First-principles data

Task: estimate the HISS result for Sr2Sn3O8 (C2/m, no. 12).
Answer: calculated VBM–CBM gap 5.09 eV

Q: What does DFT-r2SCAN give for Au substituting for Cu (next to 8 Cu and 4 Rh) in Rh2Cu5 (P-1) (1 in 20)?
A: The a-axis lattice constant is 4.488 Å, the unit-cell parameter b is 6.169 Å, the cell parameter along the c axis is 6.788 Å, the mean dopant-site bond length (CN = 12) is 2.657 Å and the change in average atomic volume is 1.865 %.

Q: What does DFT-r2SCAN give for the (10-10) face of Rh2NiIn3 (P-3m1, no. 164) (film thickness 7.8 Å)?
A: The average distance from each atom to its closest neighbor is 2.614 Å, the extent of the slab's atomic coordinates along the surface normal is 6.536 Å and the minimum interatomic distance is 2.484 Å.

Task: estimate the DFT-r2SCAN result for mercury on the antimony site (Hg_{Sb}) in rhombohedral antimony telluride (substituted fraction x = 1/14) (remark: doubtful: it includes the strain energy of another functional's geometry).
Answer: substitution energy E_sub 0.30 eV

Task: estimate the optB86b-vdW result for a thin film exposing the (110) face of W2PtPd3 (approximately 9 Å thick, indexed in the ordered unit cell, with Ag on the outermost Pd sites).
Answer: near-Fermi-level density of states (DOS, window half-width ≈ 0.2 eV) 0.608 states/eV per atom

Task: estimate the DFT-r2SCAN result for Ti2V2C3 (C2/m, no. 12).
Answer: atomic volume 10.8 Å^3/atom

Task: estimate the HISS result for TaMoRuPt (Pmmm, no. 47).
Answer: calculated VBM–CBM gap 0.00 eV

Task: estimate the DFT (LDA) result for copper on the silver site (Cu_{Ag}) (next to 2 Ag and 10 Au) in Au13Ag3 (Amm2, no. 38) (substituted fraction x = 1/6) (remark: doubtful).
Answer: near-Fermi-level density of states (DOS, window half-width ≈ 0.4 eV) 0.269 states/eV per atom

Q: What does DFT-HSE06 give for Ga2AlN2As (P3m1, no. 156)?
A: The bulk elastic modulus is 131 GPa.

Task: estimate the DFT-HSE06 result for the (100) face of Rh3Sn4 (C2/m, no. 12) (film thickness 18.8 Å) (remark: doubtful: it includes the strain energy of another functional's geometry).
Answer: surface energy σ 1.53 J/m2

Q: What does DFT-r2SCAN give for Ga substituting for Cd (4-fold site) in NaCd4As3 (R-3m) (1 in 16)?
A: The substitution energy E_sub is 0.40 eV.

Task: estimate the DFT-r2SCAN result for Te substituting for Se in Ag2CdSnSe4 (I-42m) (1 in 20).
Answer: substitution energy E_sub 0.36 eV

Task: estimate the r2SCAN+SOC result for the (10-10) face of Ba2Ag (P-3m1, no. 164) (film thickness 16.4 Å).
Answer: near-Fermi-level density of states (DOS, window half-width ≈ 0.2 eV) 0.996 states/eV per atom

Q: What does DFT-PBEsol give for ruthenium on the cadmium site (Ru_{Cd}) in rhombohedral cadmium metastannate (substituted fraction x = 1/8) (remark: doubtful: the moment doesn't fit the electron count, so bands are partly filled on this k-mesh)?
A: The total spin moment m_s of the cell is 0.517 μ_B and the max. atomic spin moment m_s is 0.439 μ_B.

Task: estimate the DFT-r2SCAN result for aluminum on the silicon site (Al_{Si}) (site 2 of 5) in Ge6Si5C (Pmm2, no. 25) (substituted fraction x = 1/20).
Answer: near-Fermi-level density of states (DOS, window half-width ≈ 0.4 eV) 0.087 states/eV per atom

Task: estimate the DFT-r2SCAN result for the (100) face of BaCaGe (Pnma, no. 62) (film thickness 17.0 Å).
Answer: EA 3.64 eV

Task: estimate the DFT-HSE06 result for a (100) film of BaMgGa3 (about 14 Å thick, with Sn for the outermost Ga).
Answer: calculated VBM–CBM gap 0.00 eV

Task: estimate the DFT-r2SCAN result for a neutral Zr vacancy (site 2 of 2) in Hf2Zr2MoC5 (R3m) (30-atom cell).
Answer: near-Fermi-level density of states (DOS, window half-width ≈ 0.4 eV) 0.386 states/eV per atom

Task: estimate the DFT-r2SCAN result for Rb2MoCl4Br2 (I4/mmm, no. 139).
Answer: atomic volume 30.2 Å^3/atom

Task: estimate the DFT-PBEsol result for the (10-11) face of WRh3 (P63/mmc, no. 194) (film thickness 9.6 Å).
Answer: E_vac − E_F 4.68 eV

Task: estimate the MACE-MPA-0 (machine-learned potential) result for silver on the silicon site (Ag_{Si}) in full-Heusler MnCo2Si (substituted fraction x = 1/8).
Answer: substitution energy E_sub 3.03 eV

Task: estimate the DFT-HSE06 result for SnTiO3 (P-1, no. 2).
Answer: calculated width of the largest electronic gap close to E_F 3.476 eV and calculated occupied-unoccupied gap 3.476 eV
Experiment gives SnTiO3 (R-3) a band gap of 1.82 eV (powder, diffuse reflectance).

Q: What does DFT-HSE06 give for the (11-20) face of scandium monotelluride (P63/mmc, no. 194) (film thickness 4.1 Å)?
A: The calculated VBM–CBM gap is 0.00 eV.

Q: What does DFT-r2SCAN give for cadmium on the titanium site (Cd_{Ti}) in TiCoSi (P-62m, no. 189) (substituted fraction x = 1/9)?
A: The a-axis lattice constant is 6.002 Å, the cell parameter along the c axis is 3.712 Å, the mean dopant-site bond length (CN = 15) is 2.838 Å and the change in average atomic volume is 1.240 %.

Q: What does DFT-r2SCAN give for C substituting for N (site 1 of 2) in Al4N3P (Cmc21) (1 in 18)?
A: The substitution energy E_sub is 3.68 eV.

Task: estimate the MACE-MPA-0 (machine-learned potential) result for the (110) surface of Hf4Ru5Sn (P4/mmm) (9.1 Å film).
Answer: surface energy σ 1.79 J/m2

Q: What does rVV10 give for Hf3S2SeTe3 (Cm, no. 8)?
A: The near-Fermi-level density of states (DOS, window half-width ≈ 0.4 eV) is 0.204 states/eV per atom.

Task: estimate the DFT-r2SCAN result for the (001) face of Al12Si (Im-3, no. 204) (film thickness 7.6 Å) (remark: doubtful).
Answer: near-Fermi-level density of states (DOS, window half-width ≈ 0.2 eV) 0.352 states/eV per atom

Task: estimate the MS-PBEl result for Nb6CuAsP (P-6, no. 174) (remark: doubtful: the cell and its end members may not have kept one structure).
Answer: mixing enthalpy with respect to P-62m Nb6CuP2 and P-62m Nb6CuAs2 -23.70 meV atom⁻¹

Q: What does BEEF-vdW give for gallium on the nickel site (Ga_{Ni}) in Nb3NiS6 (P6322, no. 182) (substituted fraction x = 1/4) (remark: doubtful: it includes the strain energy of another functional's geometry)?
A: The substitution energy E_sub is 0.04 eV.

Task: estimate the DFT-r2SCAN result for the (110) face of Ta5Nb4Ru (P4/mmm, no. 123) (film thickness 9.1 Å).
Answer: E_vac − E_F 4.58 eV

Q: What does DFT-PBEsol give for a neutral Ti-on-Hf antisite in HfTiN (P3m1) (27-atom cell)?
A: The near-Fermi-level density of states (DOS, window half-width ≈ 0.4 eV) is 0.776 states/eV per atom.